C2Si in P3m1, (11-20) surface, 4.4 Å film / DFT-PBE / work function Φ: 4.9 eV
TiCrN2 in P4/mmm, #123, (110) surface plane, 4.2 Å thick film / DFT-PBE / work function Φ: 3.2 eV
Lu in P63/mmc, (0001) surface, 13.7 Å film / DFT-PBE / work function Φ: 3.3 eV [lab value: Lu (hcp, P63/mmc): work function 3.3 eV]
beta-iron monoboride, (001) surface plane, 4.0 Å thick film / DFT-PBE / work function Φ: 4.7 eV [lab value: FeB (Pnma): work function 3.6 eV]
iron (Fe) in Fm-3m, #225, (111) surface plane, 5.9 Å thick film / DFT (LDA) (remark: doubtful) / work function Φ: 5.3 eV [lab value: Fe (Im-3m): work function 4.81 eV ((111) face)]
TiNiSi2 in Pmmn, #59, (100) surface plane, 9.6 Å thick film / DFT-PBEsol / work function Φ: 4.6 eV
Al in Fm-3m, (110) surface, 5.6 Å film / DFT-PBEsol / work function Φ: 4.1 eV [lab value: work function 4.28 eV (fcc, (110) face)]
ZrTiN2 in R-3m, (11-20) surface, 7.8 Å film / DFT-PBEsol / work function Φ: 2.8 eV
Ruddlesden-Popper Sr2MnO4, (001) surface plane, 6.3 Å thick film / AM05 (remark: not the ground state; doubtful) / work function Φ: 2.7 eV
zirconium cobalt hydride (ZrCoH3) in Cmcm, #63, (100) surface plane, 3.5 Å thick film / DFT (LDA) / work function Φ: 4.0 eV
strontium disilicide (SrSi2) in R-3m, #166, (11-20) surface plane, 9.7 Å thick film / DFT-PBEsol / work function Φ: 3.2 eV
Ni2Ga3 in P-3m1, #164, (0001) surface plane, 14.8 Å thick film / DFT-r2SCAN / work function Φ: 4.6 eV